Computed values

Cs2AlBS4 in Fddd
functional: r2SCAN
electronic permittivity: 3.51

RbNaHfO3 in Cmcm
functional: r2SCAN
electronic permittivity: 2.93
lowest optical vibration at Γ: 39 cm⁻¹
highest vibration at Γ, with the longitudinal shift: 760 cm⁻¹

La2 O2 Se1 in No. 164
functional: r2SCAN
electronic permittivity: 5.16
lowest optical vibration: 102 cm⁻¹
top vibration frequency: 524 cm⁻¹

NaSbF6 in R-3
functional: r2SCAN
electronic permittivity: 1.86
lowest optical vibration at Γ: 80 cm⁻¹
highest vibration at Γ, with the longitudinal shift: 694 cm⁻¹

2H-MoS2
functional: r2SCAN
electronic permittivity: 11.69
measured: electronic permittivity = 6.2 (single crystal, along c, oscillator fit to polarized infrared reflectance)

As2 B1 In1 in No. 122
functional: r2SCAN
electronic permittivity: 12.42
lowest optical vibration at Γ: 81 cm⁻¹
highest vibration at Γ, with the longitudinal shift: 574 cm⁻¹

YBr4O(ClO2) in P-1
functional: r2SCAN
electronic permittivity: 4.38

RbPt2Se3 in R-3m
functional: r2SCAN
electronic permittivity: 8.67

thallium telluride (Tl2Te3) in No. 62
functional: r2SCAN
electronic permittivity: 19.44
lowest optical vibration at Γ: 13 cm⁻¹
highest vibration at Γ, with the longitudinal shift: 149 cm⁻¹

trirutile MgTa2O6
functional: r2SCAN
electronic permittivity: 4.69
lowest optical vibration at Γ: 25 cm⁻¹
highest vibration at Γ, with the longitudinal shift: 891 cm⁻¹

scheelite-type LuPO4
functional: r2SCAN
electronic permittivity: 3.46
lowest optical vibration at Γ: 119 cm⁻¹
highest vibration at Γ, with the longitudinal shift: 1142 cm⁻¹

RuAsTe in P21/c
functional: r2SCAN
electronic permittivity: 18.07
lowest optical vibration at Γ: 101 cm⁻¹
top vibration frequency: 317 cm⁻¹

rhombohedral AgBiSe2 in No. 166
functional: r2SCAN
electronic permittivity: 18.68
lowest optical vibration at Γ: 62 cm⁻¹
top vibration frequency: 160 cm⁻¹

tantalum oxide (Ta2O5) in No. 139
functional: r2SCAN
electronic permittivity: 4.26
lowest optical vibration: 39 cm⁻¹
highest vibration at Γ, with the longitudinal shift: 1040 cm⁻¹
largest principal refractive index: 2.10
largest principal Born charge of Ta: 9.19 e
measured: Ta2O5 (phase not stated): electronic permittivity = 4.84 (from refractive index squared)

ferroelectric LiNbO3
functional: HSE06
electronic permittivity: 4.53
lowest optical vibration at Γ: 153 cm⁻¹
highest vibration at Γ, with the longitudinal shift: 915 cm⁻¹
measured: electronic permittivity = 4.5 (single crystal, at 1060 nm, square of refractive index at 1.06 um)

Ag1 Ge2 Li1 Te3 in No. 160
functional: r2SCAN
electronic permittivity: 26.25

Pt4Ge3As2Se3 in R3
functional: r2SCAN
electronic permittivity: 20.79
lowest optical vibration: 103 cm⁻¹
highest vibration at Γ, with the longitudinal shift: 275 cm⁻¹
mean Born charge of Pt: -2.92 e
largest principal refractive index: 4.56

Ba4 O1 Sb2 in No. 107
functional: r2SCAN
electronic permittivity: 7.94

potassium silver bismuth chloride (K2AgBiCl6) in No. 146
functional: r2SCAN
electronic permittivity: 3.58

YVO4 in I41/amd
functional: r2SCAN
electronic permittivity: 3.96
lowest optical vibration at Γ: 92 cm⁻¹
highest vibration at Γ, with the longitudinal shift: 968 cm⁻¹

scandium aluminum selenide (ScAlSe3) in No. 12
functional: r2SCAN
electronic permittivity: 6.32

Bi2 Cl3 O3 Y1 in No. 59
functional: r2SCAN
electronic permittivity: 4.83

marcasite FeTe2 in No. 58
functional: r2SCAN
electronic permittivity: 20.03
lowest optical vibration: 116 cm⁻¹
highest vibration at Γ, with the longitudinal shift: 307 cm⁻¹
mean Born charge of Fe: -4.88 e
largest principal refractive index: 4.75

PbMgSe2 in Pmn21
functional: r2SCAN
electronic permittivity: 9.82